gallium(III) phosphate [P6_222] by GW (G0W0@HSE06) -> calculated direct gap Eg,dir 8.546 eV [experimental value: GaPO4 (P3121): band gap 7.1 eV]
cobalt tetraborate [Cmcm], opposite spins on successive (001) layers by HSE06 -> calculated direct gap Eg,dir 5.108 eV, max. atomic spin moment ms 2.743 Bohr magnetons
TiPtS4 [P-3m1] by HSE06+D3 -> calculated direct gap Eg,dir 1.226 eV
ScAgHfSe4 [Imma] by PBE0 -> calculated direct gap Eg,dir 1.789 eV
ScInS2 [P63/mmc], -0.5% biaxial strain in the (10-10) plane by PBEsol -> calculated direct gap Eg,dir 1.107 eV
C10H12N2O8Se2 [P-1] by r2SCAN0 -> calculated direct gap Eg,dir 6.221 eV
GeAs4STe6 [P-3m1] by rev-vdW-DF2 -> calculated direct gap Eg,dir 0.360 eV
C3H12GaN [R3m], at 4 GPa by HSE06+D3 -> calculated direct gap Eg,dir 6.953 eV
barium zirconium oxide [I4/mcm] by vdW-DF3-opt1 -> calculated direct gap Eg,dir 3.191 eV [experimental value: BaZrO3 (cubic perovskite, Pm-3m): smallest direct gap 4.89 eV (UV-visible transmittance)]
C18H12N4 [P-1], at 1 GPa by HSE06+D3 -> calculated direct gap Eg,dir 2.214 eV
Ga3Al4P6Sb [R3m], on the lattice of Ga3Al4P6As by HSE06 -> calculated direct gap Eg,dir 0.916 eV
MgAs4O8 [P-1] by r2SCANh -> calculated direct gap Eg,dir 2.699 eV, 50th-percentile optical transition energy 8.178 eV